Simulation summary

Task: estimate the r2SCAN+D3(BJ) result for AcScSeO6 (P312, No. 149) (on the lattice of AcScTeO6).
Answer: static dielectric constant 17.1

Task: estimate the r2SCAN result for Mn4S3Se (Cm, No. 8) (remark: not the ground state).
Answer: E_f -1.01 eV atom⁻¹

Q: What does WC give for Ba2SrS3 (P-3m1, No. 164)?
A: The effective mass of electrons is 0.40 m0.

Q: What does r2SCAN give for BeZn3SeTe3 (Pmm2, No. 25)?
A: The lowest optical phonon frequency at Γ (imaginary shown as negative) is 53.12 cm-1, the average ε_∞ is 7.327 and the long-wavelength refractive index n_∞ averaged over polarisation directions is 2.707.

Task: estimate the r2SCAN result for BeHg2ZnTe4 (Pmm2, No. 25) (remark: without LO-TO splitting).
Answer: maximum zone-center phonon frequency (no LO-TO splitting) 411 cm-1

Q: What does PBEsol give for LaZnPO (R-3m) (remark: without LO-TO splitting)?
A: The maximum zone-center phonon frequency (no LO-TO splitting) is 412 cm-1.

Q: What does vdW-DF3-opt2 give for CuPtNiAl3 (P4mm, No. 99)?
A: The calculated energy gap is 0.00 eV.

Task: estimate the N12 result for sodium hexafluoroniobate (Fm-3m, No. 225) (remark: without LO-TO splitting).
Answer: maximum zone-center phonon frequency (no LO-TO splitting) 689 cm-1

Q: What does PBEsol give for GeSiC2 (R3m, No. 160) (+1% uniaxial strain along [0001])?
A: The elastic strain energy is 1.577 meV per atom and the uniaxial stress (+ tensile, − compressive) is 4.426 GPa.

Q: What does r2SCAN give for lead diselenide (I4/mcm, No. 140) (-0.75% biaxial strain in the (001) plane)?
A: The volume is 27.1 Å3/atom.

Q: What does r2SCAN give for NiPt5Cu4Ga2 (C2/m, No. 12)?
A: The volume is 13.4 Å3/atom.

Task: estimate the PET-OMAD-S (machine-learned potential) result for Sr2MgPbTe4 (P2/m, No. 10) (remark: without LO-TO splitting).
Answer: maximum zone-center phonon frequency (no LO-TO splitting) 177 cm-1

Task: estimate the PBEsol result for Fe2NiZnN (P4/mmm).
Answer: magnetic moment per atom 0.74 μB per atom

Task: estimate the SOGGA result for In5GaAs2Sb4 (C2, No. 5).
Answer: bulk modulus B_0 49 GPa

Task: estimate the HSE06 result for Ca2Ga4Se7S (Pm, No. 6).
Answer: calculated energy gap 2.79 eV

Q: What does B1WC give for AgCuIn2Se4 (I-42m, No. 121)?
A: The calculated energy gap is 0.59 eV.
When AgCuIn2Se4 (alloy, I-42d) is measured, the band gap is 1.14 eV (film, optical absorption).

Q: What does MACE-MPA-0 (machine-learned potential) give for Ti4V4C3N (I4mm)?
A: The bulk modulus B_0 is 233 GPa.

Task: estimate the r2SCAN result for GeSi6C (P3m1, No. 156).
Answer: density of electronic states g(E) within roughly 0.2 eV on either side of the Fermi level 0.071 states/eV per atom

Q: What does r2SCAN give for In6AsP2Sb3 (C2/m, No. 12) (remark: without LO-TO splitting)?
A: The maximum zone-center phonon frequency (no LO-TO splitting) is 225 cm-1.

Q: What does r2SCAN+D3(BJ)-ATM give for lithium hexafluoroantimonate (Fm-3m, No. 225)?
A: The volume is 14.7 Å3/atom.

Task: estimate the r2SCAN+D3(BJ)-ATM result for Cs2RbTlCl4 (I4/mmm, No. 139).
Answer: average ε_∞ 2.673, long-wavelength refractive index n_∞ averaged over polarisation directions 1.635 and birefringence Δn (n_e − n_o) -0.012

Q: What does PBEsol give for ZrIn2Al (I4/mmm)?
A: The E_f is -0.33 eV atom⁻¹.

Q: What does PET-OMat-S (machine-learned potential) give for Nb2GaC MAX phase (P63/mmc)?
A: The E_f is -0.55 eV atom⁻¹.

Q: What does PET-OMAD-S (machine-learned potential) give for Zr4PtZn (Cmmm, No. 65)?
A: The lowest optical phonon frequency at Γ (imaginary shown as negative) is 23.03 cm-1.

Task: estimate the r2SCAN result for Au2ZnSiO4 (I-4, No. 82) (on the lattice of Ag2ZnSiO4) (remark: without LO-TO splitting).
Answer: maximum zone-center phonon frequency (no LO-TO splitting) 893 cm-1

Task: estimate the LDA result for L12 MnNi3 (Pm-3m) (+1% uniaxial strain along [110]).
Answer: density of electronic states g(E) within roughly 0.2 eV on either side of the Fermi level 1.069 states/eV per atom, avg. Fermi velocity v_F 2.544 10⁵ m/s, spin polarization P close to the Fermi level 0.77 % and largest single-site spin moment (m_max) 3.402 Bohr magnetons
Experimentally, unstrained MnNi3 (Pm-3m) has an ordered moment of 3.2 μB (for Mn, ordered alloy).

Task: estimate the PBEsol result for Cs2AgAlCl6 (Fm-3m, No. 225).
Answer: lowest optical phonon frequency at Γ (imaginary shown as negative) 54.04 cm-1, average ε_∞ 3.562, long-wavelength refractive index n_∞ averaged over polarisation directions 1.887 and birefringence Δn (n_e − n_o) 0.000

Task: estimate the optPBE-vdW result for SnSi4Ge2C (Pm, No. 6) (+2% biaxial strain in the (001) plane, other dimensions held).
Answer: density of electronic states g(E) within roughly 0.2 eV on either side of the Fermi level 0.122 states/eV per atom, elastic strain energy 8.835 meV per atom and mean in-plane stress (negative in compression) 3.400 GPa

Task: estimate the PET-MAD-S 1.6+D3(BJ) (machine-learned potential) result for xenon (P63/mmc, No. 194) (at 3 GPa).
Answer: lowest optical phonon frequency at Γ (imaginary shown as negative) 40.02 cm-1

Q: What does r2SCAN give for SnZnSe2 (P63mc, No. 186) (remark: doubtful: it includes the strain energy of another functional's geometry)?
A: The E_f is -0.51 eV atom⁻¹.

Q: What does HSE06 give for KScSeTe (R3m, No. 160)?
A: The calculated energy gap is 1.70 eV.

Task: estimate the r2SCAN result for zinc metagermanate ilmenite (+2.4% biaxial strain in the (0001) plane).
Answer: static dielectric constant 16.0